## wurtzite indium nitride
r²SCAN results
remark: without LO-TO splitting
highest zone-center phonon frequency: 573 cm-1
experimental value: InN (F-43m): highest zone-centre phonon = 457 cm⁻¹ (film, Raman scattering)

## zincblende aluminum phosphide
HSE06 results
remark: without LO-TO splitting
highest zone-center phonon frequency: 443 cm-1
experimental value: zone-centre TO phonon = 439.4 cm⁻¹ (zincblende, single crystal)

## wolframite-type manganese tungstate
r²SCAN+D3 results
remark: D3 may have made this false; without LO-TO splitting
highest zone-center phonon frequency: 844 cm-1
experimental value: highest zone-centre phonon = 885 cm⁻¹ (wolframite, highest Raman-active mode (Ag); infrared modes not listed, Raman spectroscopy)

## zincblende indium phosphide (F-43m)
r²SCAN0 results
remark: without LO-TO splitting
highest zone-center phonon frequency: 307 cm-1
experimental value: highest zone-centre phonon = 305 cm⁻¹ (zinc blende, single crystal, 300 K, Raman scattering)

## vanadium aluminum carbide MAX phase
BLYP results
remark: without LO-TO splitting
highest zone-center phonon frequency: 651 cm-1

## zincblende aluminum nitride
vdW-DF3-opt2 results
remark: without LO-TO splitting
highest zone-center phonon frequency: 650 cm-1
experimental value: AlN (F-43m): highest zone-centre phonon = 646 cm⁻¹ (film, infrared spectroscopic ellipsometry)

## gurimite (barium orthovanadate)
r²SCAN0 results
remark: without LO-TO splitting
highest zone-center phonon frequency: 916 cm-1

## xenotime yttrium phosphate (I4_1/amd)
r²SCAN, harmonic results
remark: without LO-TO splitting
highest zone-center phonon frequency: 1057 cm-1
experimental value: highest zone-centre phonon = 1058 cm⁻¹ (Raman)

## rocksalt calcium oxide (Fm-3m)
PET-OMAD, harmonic, on a structure that the potential relaxed and DFT didn't results
remark: without LO-TO splitting
highest zone-center phonon frequency: 270 cm-1
experimental value: highest zone-centre phonon = 311 cm⁻¹

## rocksalt rubidium iodide (Fm-3m)
HSE06+D3 results
remark: without LO-TO splitting
highest zone-center phonon frequency: 85 cm-1
experimental value: RbI (Fm-3m): highest zone-centre phonon = 76 cm⁻¹ (film, far-infrared transmission)

## NaNO2 (Imm2)
r²SCAN0 results
remark: without LO-TO splitting
highest zone-center phonon frequency: 1456 cm-1
experimental value: highest zone-centre phonon = 1327 cm⁻¹ (powder, Raman)

## 1T-platinum disulfide
BLYP results
remark: it relaxed far from the starting structure; without LO-TO splitting
highest zone-center phonon frequency: 309 cm-1
experimental value: PtS2 (P-3m1): highest zone-centre phonon = 343 cm⁻¹ (film, Raman)

## zinc-blende CdTe (F-43m)
optB88-vdW results
remark: without LO-TO splitting
highest zone-center phonon frequency: 135 cm-1
experimental value: highest zone-centre phonon = 141 cm⁻¹ (Raman scattering)

## stannite-type CZTSe
vdW-DF-cx results
remark: without LO-TO splitting
highest zone-center phonon frequency: 222 cm-1
experimental value: Cu2ZnSnSe4 (I-4): highest zone-centre phonon = 236 cm⁻¹ (powder, Raman)

## LiH (Fm-3m)
HSEsol results
remark: without LO-TO splitting
highest zone-center phonon frequency: 628 cm-1
experimental value: highest zone-centre phonon = 592.4 cm⁻¹

## neodymium vanadate (I4_1/amd)
revPBE results
remark: without LO-TO splitting
highest zone-center phonon frequency: 847 cm-1
experimental value: highest zone-centre phonon = 871 cm⁻¹ (Raman)

## bismuth telluroiodide (P3m1)
PET-OMat, harmonic, on a structure that the potential relaxed and DFT didn't results
remark: without LO-TO splitting
highest zone-center phonon frequency: 149 cm-1
experimental value: highest zone-centre phonon = 150 cm⁻¹ (trigonal layered ambient-pressure phase, single crystal, polarised Raman spectroscopy)

## terbium phosphate (I4_1/amd)
RPBE results
remark: without LO-TO splitting
highest zone-center phonon frequency: 988 cm-1
experimental value: highest zone-centre phonon = 1048 cm⁻¹ (295 K, micro-Raman)

## Mg3Al2Si3O12 garnet
PBE+D3 results
remark: without LO-TO splitting
highest zone-center phonon frequency: 1037 cm-1

## CsCl-type TlBr (Pm-3m)
SCAN results
remark: without LO-TO splitting
highest zone-center phonon frequency: 33 cm-1
experimental value: zone-centre TO phonon = 43 cm⁻¹ (table mostly at 300 K)

## SiP2O7 (Pa-3)
LDA results
remark: without LO-TO splitting
highest zone-center phonon frequency: 1355 cm-1
experimental value: highest zone-centre phonon = 1234 cm⁻¹ (cubic, polycrystal, Ag mode, Raman spectroscopy)

## alpha-molybdenum trioxide
PBE results
remark: it relaxed far from the starting structure; without LO-TO splitting
highest zone-center phonon frequency: 1024 cm-1
experimental value: highest zone-centre phonon = 1004 cm⁻¹ (298 K, b_u Mo-O stretch, infrared)

## NaCl-type strontium oxide
MS2 results
remark: without LO-TO splitting
highest zone-center phonon frequency: 224 cm-1
experimental value: highest zone-centre phonon = 224 cm⁻¹

## ZrS3 (P21/m)
SCAN results
remark: without LO-TO splitting
highest zone-center phonon frequency: 532 cm-1
experimental value: highest zone-centre phonon = 530 cm⁻¹ (ZrSe3 type, Ag mode, S-S pair stretch, Raman)